Computed values

When ordered GaSe0.75S0.25 (P3m1, trigonal) is calculated with HSEsol, the computed direct band gap is 1.679 eV. In the lab, HfS2 (P-3m1) shows a = 3.63, c = 5.86 Å (1T layered) and a density of 6.03 g/cm³ (hexagonal, theoretical density). When 1T-HfS2 (P-3m1, trigonal) is calculated with PBE+D3(BJ), the length of lattice vector a is 3.606 angstrom, the lattice parameter c is 5.767 angstrom, the calculated density is 6.203 g/cc, the mean nearest-neighbor separation is 2.541 angstrom, the shortest Hf–neighbor distance in the first coordination shell is 2.541 angstrom and the longest Hf bond length in the first coordination shell is 2.541 angstrom. When ordered Ge0.5Si2.5C (R3m, rhombohedral) (+2% equibiaxial strain in (0001)) is calculated with GFN1-xTB (tight binding) (remark: doubtful: it relaxed to a cell whose proportions differ from the given one's by over 8%), the atomic volume is 17 Å³ per atom. When PtZr3S8 (R-3m, rhombohedral) is calculated with DFT-HSE06, the computed direct band gap is 1.458 eV. When ordered SnS1.6Se0.4 (P-3m1, trigonal) (P-3m1 ordering, 10% unlike pairs) is calculated with MACE-MPA-0+D3(BJ) (machine-learned potential), the atomic volume is 23 Å³ per atom. When Fe3CoSb8O16 (C222) is calculated with PBE+U, the highest spin moment of any atom is 3.740 μB. When GeSi3 (Pmn21) (+1.5% biaxial strain in the (010) plane) is calculated with GFN1-xTB (tight binding), the total energy per atom referenced to zero strain is 4.997 meV per atom and the direction-averaged in-plane stress σip (positive for tension) is 2.317 GPa. We ran DFT-PBEsol on calcite-type CdCO3 and found that its electron band mass is 0.58 mₑ. In the lab, unstrained SnSe2 (P-3m1) shows a band gap of 1.02 eV. We ran SCAN on SnSe2 (Fd-3m, cubic) (with the lattice vectors of SnS2) (remark: doubtful: the gap is so narrow that the bands may be crossed or inverted) and found that its computed band gap Eg is 0.1 eV. As measured, unstrained RbBSe3 (P21/c) has a volume of 26.77 Å³/atom (diffraction). When RbBSe3 (P21/c, monoclinic) (-0.8% equibiaxial strain in (100)) is calculated with DFT-PBEsol, the atomic volume is 26 Å³ per atom. When ReWO6 (P4/mmm, tetragonal) (under an applied pressure of 10 GPa) is calculated with DFT-PBE, the atomic volume is 13 Å³ per atom. We ran r²SCAN+rVV10 on CrTiHfN3 (P3m1) and found that its magnetic moment per atom is 0.0 μB/atom. When ordered In0.5Ga0.5Te (I4/mcm, tetragonal) (uniaxial strain ∥ [001]: +1.6%) is calculated with LAK, the computed band gap Eg is 0.0 eV. When Y2LuN3 (Immm, orthorhombic) is calculated with DFT-PBE, the atomic volume is 14 Å³ per atom. We ran MACE-MPA-0 (machine-learned potential) on ordered Hf0.5Zr0.5SiO4 (I-4m2, tetragonal) (+1.5% equibiaxial strain in (001)) and found that its lowest zone-center optical phonon frequency (negative if imaginary) is 157.8 cm⁻¹. When MnCs2Se2 (Ibam, orthorhombic) is calculated with TASK, the highest spin moment of any atom is 4.446 μB. We ran GFN1-xTB (tight binding) on GeSi2N4 (Cc, monoclinic) (uniaxial strain ∥ [010]: +1%) and found that its computed band gap Eg is 3.4 eV. We ran EAM (force field) on Al3W (I4/mmm, tetragonal) and found that its atomic volume is 17 Å³ per atom. When HgMg5O6 (P2/m, monoclinic) is calculated with MACE-MPA-0 (machine-learned potential) (remark: without LO-TO splitting), the highest phonon wavenumber at q = 0 (without LO–TO splitting) is 577 cm⁻¹. When a sheet of VCrCl6 is calculated with revPBE, the highest spin moment of any atom is 2.728 μB. When ordered In0.5Ga0.5AlO3 (Cm, monoclinic) is calculated with MACE-MPA-0 (machine-learned potential), the atomic volume is 11 Å³ per atom. We ran DFT-r2SCAN on WS2 (Pa-3, cubic) (under an applied pressure of 0.5 GPa) (remark: doubtful: it includes the strain energy of another functional's geometry) and found that its ΔH relative to R3m is 696.7 meV per atom. When NaCsSe (F-43m, cubic) is calculated with MACE-MPA-0 (machine-learned potential), the lowest zone-center optical phonon frequency (negative if imaginary) is 63.66 cm⁻¹. We ran DFT-PBEsol on Zn2AsBr (P3m1, trigonal) and found that its lowest zone-center optical phonon frequency (negative if imaginary) is 34.60 cm⁻¹.